crystal & symmetry & system & functional & volume [Å3/atom] & experiment \\
\hline
hexagonal KSrCO$_{3}$F & P-6m2 & +1.5% uniaxial strain along [0001] & PBE+D3(BJ)-ATM & 16 & unstrained KSrCO3F (P-6m2): volume = 16.07 Å³/atom (293 K, diffraction) \\
Ba2SmCu3O7 & Pmmm, #47 & -1% (001) biaxial strain & PET-OMat-S (machine-learned potential) & 14 & unstrained Ba2SmCu3O7 (Pmmm): volume = 13.57 Å³/atom (diffraction) \\